Computed values

Q: What does HSE06 give for AgZn2InTe4 (I-42m)?
A: The theoretical least direct gap is 1.52 eV.

Q: What does r2SCAN+rVV10 give for SmKTe2 (R-3m)?
A: The bulk modulus is 31 GPa.

Task: estimate the r²SCAN result for CuMo17N36 (R3m).
Answer: formation energy -0.29 eV per atom

Task: estimate the r2SCAN+DMFT at 600 K with a fixed double counting result for Pt5Co3 (Cmmm) (double counting: fixed, kelvin: 600).
Answer: magnetic ions' share of the states at the poorer edge of the gap by DMFT, taken as 0 if there is no gap or a wide band sets it 0.00 %

Task: estimate the the study of a defect (r2SCAN, against HSE06's band edges) result for Cr_Ge in ordered Ge0.5Si0.5O2 (P3121).
Answer: defect's formation energy in mid-gap, under the growth that favours it 0.87 eV

Task: estimate the r2SCAN+rVV10 result for Al8In3CrSb12 (P1).
Answer: density 4.72 g/cm³, energy above competing phases 65 meV/atom, cohesive energy 3.29 eV/atom and states at Fermi level 0.10 per eV per atom

Task: estimate the r²SCAN result for La23CoAl72 (P-6m2) (no spin).
Answer: formation energy -0.42 eV per atom

Task: estimate the the study of adsorption in BEEF-vdW (on RPBE's structures) result for the (011) face of Cu2Y (Imma).
Answer: spread of the adsorption energy of O over BEEF-vdW's ensemble 0.34 eV

Task: estimate the r2SCAN+rVV10 result for TiCu2Te3 (C2/m).
Answer: volume 23.1 Å³ per atom
In the lab, it shows a volume of 22.98 Å³/atom (diffraction).

Q: What does r²SCAN give for AlIr7 (Fm-3m)?
A: The formation energy is -0.25 eV per atom.

Q: What does r²SCAN give for the (312) surface of Nb6OsPd (Pm-3)?
A: The work function is 3.91 eV.

Task: estimate the r²SCAN result for purple plague (AuAl2).
Answer: spin polarisation of the current, negative for the minority spin 0.00 %, lowest plasma frequency of any direction 7.77 eV, highest plasma frequency of any direction 7.77 eV, resistivity times mean free path 10.1 10⁻¹⁶ Ω m², resistivity times mean free path, along the best axis 10.1 10⁻¹⁶ Ω m² and resistivity times mean free path, along the worst axis 10.1 10⁻¹⁶ Ω m²